DFT results

| Crystal | Symmetry | Case | Theory | Remark | Result | observed |
|---|---|---|---|---|---|---|
| Na2NbBiO6 | #148 | - | MACE-MPA-0 (machine-learned potential) | - | B0 118 GPa | - |
| Sc2O3 | R-3 | at 4 GPa | PBE | doubtful: it includes the strain energy of another functional's geometry | H − H(R-3c) 61.79 meV/atom | - |
| TiSiC2 | #186 | - | MACE-MPA-0 (machine-learned potential) | - | C44 52.74 GPa; VRH Poisson's ratio 0.340; longitudinal wave speed cL in a polycrystal 8.411 km s⁻¹; vt (polycrystal) 4.146 km s⁻¹; Debye characteristic temperature from elastic data 607.8 K | - |
| ordered Sc0.25Ga0.25Al0.5N | #99 | uniaxially strained by -1% along [100] | HSE06 | - | calculated bandgap energy 1.88 eV | - |
| Al4C2Si | #160 | - | r2SCAN | - | cell volume per atom 13.8 Å³ per atom | - |
| Li2MnFeO4 | #119 | - | PBEsol | doubtful: it includes the strain energy of another functional's geometry | ΔHf -1.68 eV atom⁻¹ | - |
| RuCoNiSi6 | P3m1 | - | PBE | - | density of states within about 0.2 eV of the Fermi energy 0.365 states/eV per atom | - |
| Au3Ag3Sn2 | #25 | - | PBEsol | doubtful: it includes the strain energy of another functional's geometry | ΔHf -0.04 eV atom⁻¹ | - |
| ZnTe | #186 | - | Stillinger-Weber (force field) | - | cell volume per atom 28.4 Å³ per atom | ZnTe (F-43m): volume 28.22 Å³/atom (diffraction) |
| SnSi2O6 | #5 | external pressure of 4 GPa | LDA | - | effective mass of electrons 0.50 m₀ | - |
| ordered Sn0.5Si0.5O2 | #65 | - | HSE03 | - | calculated direct gap Eg,dir 3.739 eV | - |
| Al2SiO5 | #58 | (001)-plane biaxial strain: -2.25%, cell clamped out of plane | rigid-ion Morse (force field) | - | E_strained − E_unstrained 11.64 meV/atom; ⟨σ∥⟩ (tension positive) -8.342 GPa | - |